| formula | symmetry | case | measured | method | remark | result |
|---|---|---|---|---|---|---|
| InVO4 (indium vanadate) | #63 | (001) plane strained biaxially by +1% | InVO4 (Cmcm): a = 5.733, b = 8.501, c = 6.559 Å (powder XRD, on the paper's own axes); unstrained InVO4 (phase not stated): density = 4.61 g/cm³ (crystalline phase) | HSE06 | - | lattice constant a 5.777 Å; lattice constant b 8.668 Å; lattice constant c 6.609 Å; density 4.611 g/cm³; mean distance to the nearest neighbour 1.770 Å; shortest distance from In to its first shell of neighbours 2.146 Å |
| MgGeO3 | R3 | -2.4% biaxial strain in the (0001) plane | unstrained MgGeO3 (ilmenite, R-3): density = 4.97 g/cm³ | HSE06 | - | lattice constant a 4.856 Å; lattice constant c 26.88 Å; density 5.261 g/cm³; mean distance to the nearest neighbour 1.882 Å; shortest distance from O to its first shell of neighbours 1.840 Å; longest distance from O to its first shell of neighbours 2.130 Å |
| BiTaO4 (bismuth tantalate) | #36 | - | BiTaO4 (phase not stated): density = 9.149 g/cm³ (from XRD lattice parameters) | r2SCAN | - | lattice constant a 3.929 Å; lattice constant b 15.16 Å; lattice constant c 5.608 Å; density 9.025 g/cm³; mean distance to the nearest neighbour 2.018 Å |
| Zn6SSe2Te3 | #25 | - | - | HSE06 | - | lattice constant a 4.165 Å; lattice constant b 12.50 Å; lattice constant c 5.858 Å; density 5.253 g/cm³; mean distance to the nearest neighbour 2.497 Å |
| Ti4Ni4GeSi3 | #6 | uniaxial strain ∥ [100]: +1% | - | PBEsol | - | lattice constant a 6.180 Å; lattice constant b 3.631 Å; lattice constant c 6.976 Å; density 6.186 g/cm³; mean distance to the nearest neighbour 2.387 Å; shortest distance from Ti to its first shell of neighbours 2.566 Å |
| ordered W0.0625Mo0.9375 | #221 | - | - | r2SCAN | - | lattice constant a 6.302 Å; density 10.77 g/cm³; mean distance to the nearest neighbour 2.728 Å |
| V3CP | Cmcm | -0.5% biaxial strain in the (001) plane | - | r2SCAN | - | lattice constant a 3.095 Å; lattice constant b 9.580 Å; lattice constant c 7.514 Å; density 5.837 g/cm³; mean distance to the nearest neighbour 2.082 Å; shortest distance from V to its first shell of neighbours 1.972 Å |
| Y4Au3Zn | P4/mmm | - | - | r2SCAN | - | lattice constant a 3.583 Å; lattice constant c 14.28 Å; density 9.168 g/cm³; mean distance to the nearest neighbour 3.086 Å; shortest distance from Au to its first shell of neighbours 3.070 Å; longest distance from Au to its first shell of neighbours 3.635 Å |
| TiP2O6F2 | #147 | P = 1 GPa | - | HSE06+D3 | - | lattice constant a 5.144 Å; lattice constant c 6.035 Å; density 2.928 g/cm³; mean distance to the nearest neighbour 1.546 Å; shortest distance from O to its first shell of neighbours 1.501 Å; longest distance from O to its first shell of neighbours 1.501 Å |
| ordered CdS0.4Se0.6 | #139 | - | - | r2SCAN | - | lattice constant a 3.967 Å; lattice constant c 27.96 Å; density 6.516 g/cm³; mean distance to the nearest neighbour 2.734 Å; shortest distance from Cd to its first shell of neighbours 2.662 Å; longest distance from Cd to its first shell of neighbours 2.900 Å |
| Co7Al | #225 | - | - | r2SCAN | - | lattice constant a 7.083 Å; density 8.214 g/cm³; mean distance to the nearest neighbour 2.504 Å; shortest distance from Co to its first shell of neighbours 2.504 Å; longest distance from Co to its first shell of neighbours 2.504 Å |
| SiO2 (silica) | #1 | uniaxial strain ∥ [100]: -1% | unstrained SiO2 (α-tridymite, triclinic (pseudo-orthorhombic), P1): density = 2.281 g/cm³ | HSE06 | - | lattice constant a 4.876 Å; lattice constant b 7.110 Å; lattice constant c 7.111 Å; density 1.953 g/cm³; mean distance to the nearest neighbour 1.610 Å; shortest distance from Si to its first shell of neighbours 1.600 Å |
| TiPtGe2 | #26 | uniaxial strain ∥ [010]: -1.5% | - | PBEsol | - | lattice constant a 3.391 Å; lattice constant b 6.337 Å; lattice constant c 6.067 Å; density 9.889 g/cm³; mean distance to the nearest neighbour 2.547 Å; shortest distance from Ge to its first shell of neighbours 2.512 Å |
| CV2 | #164 | (11-20) plane strained biaxially by -1% | unstrained CV2 (Mo2C type, P-3m1): density = 5.75 g/cm³ (x-ray); unstrained CV2 (Mo2C type, pseudohexagonal, P-3m1): a = 2.906, c = 4.597 Å | r2SCAN | - | lattice constant a 2.860 Å; lattice constant c 4.456 Å; density 5.947 g/cm³; mean distance to the nearest neighbour 2.001 Å; shortest distance from C to its first shell of neighbours 2.001 Å; longest distance from C to its first shell of neighbours 2.016 Å |
| Co3Pt5 | #65 | in the ferromagnetic phase | - | r2SCAN | doubtful: the run may have ended in a false, metastable or unconverged electronic or spin state | lattice constant a 7.641 Å; lattice constant b 7.678 Å |
| Mg2Pb2SnSe5 | #139 | P = 4 GPa | - | r2SCAN | - | lattice constant a 4.113 Å; lattice constant c 28.65 Å; density 6.692 g/cm³; mean distance to the nearest neighbour 2.742 Å |
| Ga2Al2NAs3 | #115 | (001) plane strained biaxially by +1.5% | - | r2SCAN | - | lattice constant a 3.875 Å; lattice constant c 10.54 Å; density 4.533 g/cm³; mean distance to the nearest neighbour 2.316 Å; shortest distance from As to its first shell of neighbours 2.418 Å; longest distance from As to its first shell of neighbours 2.430 Å |
| Al2SiO5 | Pnnm | at 16 GPa | Al2SiO5 (Pnnm): a = 7.793, b = 7.897, c = 5.556 Å (single crystal, single-crystal X-ray diffraction, on the paper's own axes); Al2SiO5 (andalusite, Pnnm) at ambient pressure: density = 3.2 g/cm³ (293 K) | r2SCAN | - | lattice constant a 7.489 Å; lattice constant b 7.692 Å; lattice constant c 5.450 Å; density 3.428 g/cm³; mean distance to the nearest neighbour 1.672 Å; shortest distance from Al to its first shell of neighbours 1.770 Å |
| BaAg2Pd | #63 | - | - | r2SCAN | - | lattice constant a 4.525 Å; lattice constant b 11.04 Å; lattice constant c 7.984 Å; density 7.651 g/cm³; mean distance to the nearest neighbour 2.831 Å; shortest distance from Pd to its first shell of neighbours 2.749 Å |
| NaGaCr2O8 | C2/m | +1.2% biaxial strain in the (100) plane | - | HSE06 | - | lattice constant a 8.507 Å; lattice constant b 5.512 Å; lattice constant c 7.036 Å; density 3.268 g/cm³; mean distance to the nearest neighbour 1.719 Å; shortest distance from Ga to its first shell of neighbours 1.965 Å |
| Sc4RuAg3 | #123 | - | - | r2SCAN | - | lattice constant a 3.309 Å; lattice constant c 13.90 Å; density 6.593 g/cm³; mean distance to the nearest neighbour 2.885 Å |
| Mg2ZnHgSe4 | #8 | uniaxial strain ∥ [100]: -1% | - | HSE06 | - | lattice constant a 13.83 Å; lattice constant b 4.212 Å; lattice constant c 7.283 Å; density 5.010 g/cm³; mean distance to the nearest neighbour 2.530 Å; shortest distance from Se to its first shell of neighbours 2.463 Å |
| FeGa3 (iron trigallide) | #136 | - | a = 6.265, c = 6.557 Å (powder X-ray diffraction with Si internal standard) | r2SCAN | - | lattice constant a 6.186 Å; lattice constant c 6.490 Å; density 7.089 g/cm³; mean distance to the nearest neighbour 2.352 Å |
| B5PAs4 | #160 | - | - | r2SCAN | - | lattice constant a 3.349 Å; lattice constant c 41.03 Å; density 4.808 g/cm³; mean distance to the nearest neighbour 2.033 Å |
| LaY2Co2B2N3 | I4/mmm | - | - | PBEsol | - | lattice constant a 3.509 Å; lattice constant c 20.17 Å; density 6.664 g/cm³; mean distance to the nearest neighbour 2.002 Å |
| Ru2CuAl6 | #12 | Immm-ordered | - | r2SCAN | - | lattice constant a 7.160 Å; lattice constant b 12.28 Å; lattice constant c 4.113 Å; density 4.795 g/cm³; mean distance to the nearest neighbour 2.500 Å |
| HfZrTi2Pd4Cu4Al4 | #121 | - | - | r2SCAN | - | lattice constant a 6.199 Å; lattice constant c 12.46 Å; density 8.003 g/cm³; mean distance to the nearest neighbour 2.653 Å |
| CdBi2S4 | #166 | uniaxial strain ∥ [1-100]: +1.5% | - | HSE06+D3 | - | lattice constant a 4.017 Å; lattice constant c 37.37 Å; density 6.346 g/cm³; mean distance to the nearest neighbour 2.704 Å; shortest distance from S to its first shell of neighbours 2.692 Å; longest distance from S to its first shell of neighbours 2.978 Å |
| CrGe2F6 | P-1 | - | - | rev-vdW-DF2 | - | lattice constant a 4.938 Å; lattice constant b 4.980 Å; lattice constant c 6.269 Å; density 3.563 g/cm³; mean distance to the nearest neighbour 1.910 Å |
| RaSr2PdO5 | #71 | - | - | r2SCAN | - | lattice constant a 3.989 Å; lattice constant b 6.031 Å; lattice constant c 11.72 Å; density 6.921 g/cm³; mean distance to the nearest neighbour 2.238 Å; shortest distance from Ra to its first shell of neighbours 2.980 Å |
| C14H18Br2At2N2 | #2 | uniaxial strain ∥ [100]: -0.75% | - | r2SCAN | - | lattice constant a 7.671 Å; lattice constant b 8.414 Å; lattice constant c 8.769 Å; density 2.615 g/cm³; mean distance to the nearest neighbour 1.298 Å; shortest distance from N to its first shell of neighbours 1.352 Å |
| ordered Si0.5Sn0.5 | #82 | - | - | HSE06 | - | lattice constant a 9.447 Å; lattice constant c 5.985 Å; density 4.563 g/cm³; mean distance to the nearest neighbour 2.511 Å; shortest distance from Sn to its first shell of neighbours 2.599 Å; longest distance from Sn to its first shell of neighbours 2.782 Å |